First-principles data

HSE06 predicts that Y2Ge2O7 [C2/m] has a computed band-gap energy of 5.93 eV.

PBE0 predicts that Ba3Si6O6C3N10 [P3, No. 143] has a computed band-gap energy of 6.24 eV.

G0W0 with spin-orbit coupling predicts that Cd3Te2S [P31m, No. 157] has a computed band-gap energy of 1.18 eV.

HSE06 gives Mg3S2O10H2 [P43212, No. 96] a computed band-gap energy of 7.77 eV.

HSE06 gives Hf2Ta2O9 [Amm2] a computed band-gap energy of 4.26 eV.

DD-r²SCANH predicts that AlSiCN [Pmn21, No. 31] has a computed band-gap energy of 4.63 eV.

HSE06 gives lithium vanadium disulfide (LiVS2) [P63mc, No. 186] a computed band-gap energy of 1.49 eV.

HSE06 predicts that Ta2SmLaO8 [P2, No. 3] (remark: 4f levels left out) has a computed band-gap energy of 5.58 eV.

When Al2SiO5 (P-1) is measured, the band gap is 9.4 eV (kyanite, 300 K, normal-incidence specular reflectance). PBE0 predicts that kyanite (Al2SiO5) has a computed band-gap energy of 8.48 eV.

r2SCAN predicts that Fe3Ag3Zn2 [P4/mmm] has a computed band-gap energy of 0.00 eV.

HSE06 gives GaOs2ReGe4 [Pnn2, No. 34] a computed band-gap energy of 1.23 eV.

r2SCAN predicts that VTh2N3 [Immm, No. 71] has a computed band-gap energy of 0.00 eV.

HSE06 predicts that Be3SiAs2Se2 [Pmc21, No. 26] has a computed band-gap energy of 2.02 eV.

HSE06+D3 predicts that aleksite (Bi2PbTe2S2) [R-3m, No. 166] has a computed band-gap energy of 0.55 eV.

Experiment gives SnS2 (P-3m1) a band gap of 2.3 eV (hexagonal). G0W0 with spin-orbit coupling gives 2H-SnS2 [P-3m1] a computed band-gap energy of 2.30 eV.

In the lab, AgCrP2S6 (P2/c) shows an optical gap of 1.32 eV (300 K, absorption onset from transmission and reflection). HSE06 gives silver chromium thiophosphate (AgCrP2S6) [P-31c, No. 163] a computed band-gap energy of 1.95 eV.

HSE06 gives Nb3YO6 [Cm, No. 8] a computed band-gap energy of 1.06 eV.

r2SCAN predicts that Be5Al6O14 [P21] has a computed band-gap energy of 6.75 eV.

HSE06 gives KBaAs [F-43m] a computed band-gap energy of 1.58 eV.

HSE06 gives MgAl14O30N2H6 [P-1, No. 2] a computed band-gap energy of 2.63 eV.

HSE06+D3 predicts that CdIn2SnP4 [I-4] has a computed band-gap energy of 1.34 eV.

HSE06 gives spinel Sn2GeN4 a computed band-gap energy of 1.95 eV.

HSE06 gives Al4Zn3BeSb4Te4 [Pm, No. 6] a computed band-gap energy of 1.96 eV.

r²SCAN+rVV10 predicts that Si5O13C2 [C2, No. 5] has a computed band-gap energy of 4.38 eV.

HSE06 predicts that Pt2SeI2 [I41/amd, No. 141] has a computed band-gap energy of 1.85 eV.

r2SCAN gives Zr3B4Se [R-3m, No. 166] a computed band-gap energy of 0.00 eV.

HSE06 gives Lu2O4 [P-3m1, No. 164] a computed band-gap energy of 4.88 eV.

HSE06 predicts that Sm4Al2O9 [P21/c] (remark: 4f levels left out) has a computed band-gap energy of 5.71 eV.

HSE06 predicts that Ga7InO12 [P-1, No. 2] has a computed band-gap energy of 3.93 eV.

r²SCANh predicts that Ba2Ti2NF9 [P-1] has a computed band-gap energy of 4.36 eV.

HSE06 gives Mg7Ge2Bi2 [R-3m, No. 166] a computed band-gap energy of 0.62 eV.

Experimentally, CeO2 (fluorite, Fm-3m) has a band gap of 3.2 eV (single crystal, UV-visible absorption). HSE06+D3 predicts that fluorite CeO2 [Fm-3m] (no spin) has a computed band-gap energy of 3.72 eV.